Simulation summary

optB88-vdW run on Ga2SeI4 in I4/mmm, #139 finished: electron effective mass m* = 0.37 m0
r2SCAN+rVV10 run on NaNCO in R3m, #160 finished: volume = 13.4 A^3/atom; vs measured: volume = 13.93 Å³/atom (diffraction)
PBEsol run on Mg2Cd3Se2Te3 in Imm2, at 2 GPa finished: volume = 29.9 A^3/atom
HSE06 run on L12 Fe3Pt in Pm-3m, +1.5% biaxial strain in the (111) plane finished: magnetic moment = 2.43 μB/atom; vs measured: unstrained Fe3Pt (Cu3Au type, Pm-3m): saturation moment per atom = 2.24 μB (0 K, ordered state)
PET-OMat-S (machine-learned potential) run on Cu2Fe2Te3S in C2, #5 (remark: not the ground state; doubtful: the cells may differ in a second way, such as a distortion that only some of them made, so their differences needn't come from the stated change) finished: frequency of the lowest Γ-point optical mode (negative values denote imaginary frequencies) = 54.68 cm⁻¹
HSE06 run on MgZn3Se3Te in Amm2, #38 finished: computed electronic band gap = 2.16 eV
r2SCAN+rVV10 run on Cs2Hg3Hf2S8 in P-1, #2 (remark: doubtful: it includes the strain energy of another functional's geometry) finished: enthalpy of formation = -1.14 eV per atom
HSE06+BSE run on tungsten(VI) dichloride dioxide in Pmc21, #26 finished: ground-state direct-exciton binding energy = 0.978 eV, energy of the first bright exciton = 2.667 eV
r2SCAN run on BaMo2O4 in I41/amd, #141, in the unit cell of CaMo2O4 finished: computed electronic band gap = 0.38 eV
HLE17 run on Ag3NO3S in R3c, #161 finished: electron effective mass m* = 0.57 m0
PET-OMAD-S (machine-learned potential) run on InAl2GaP2Sb2 in Pm, #6 finished: polycrystalline shear modulus in the Voigt-Reuss-Hill approximation = 29.11 GPa, E_Hill = 75.13 GPa, Poisson's ratio (Hill) = 0.290, hardness (Vickers, empirical estimate) = 4.396 GPa, v_L (polycrystal) = 4.721 km/s, aggregate shear-wave velocity V_S = 2.567 km/s
r2SCAN run on TaRuNiCu in Pmmm, #47, -2.4% equibiaxial strain in (001) finished: a-axis length = 3.417 angstrom, lattice parameter b = 3.698 angstrom, unit-cell parameter c = 4.066 angstrom, mass per unit volume = 13.07 g cm⁻³, mean NN distance = 2.517 angstrom, minimum first-shell distance around Cu = 2.517 angstrom
rMS-RPBEl run on WPd4 in I4/m, #87 finished: volume = 14.7 A^3/atom
HSE06 run on TiW in Fd-3m finished: near-Fermi-level density of states (DOS, window half-width ≈ 0.2 eV) = 1.035 states/eV per atom, average v_F = 5.238 10⁵ m/s
r2SCAN+SOC run on Nb6PtGa in Pm-3, #200, in the unit cell of Mo6PtGa finished: near-Fermi-level density of states (DOS, window half-width ≈ 0.2 eV) = 1.317 states/eV per atom
WC run on SrAlPdGe2 in I-4m2 finished: volume = 19.7 A^3/atom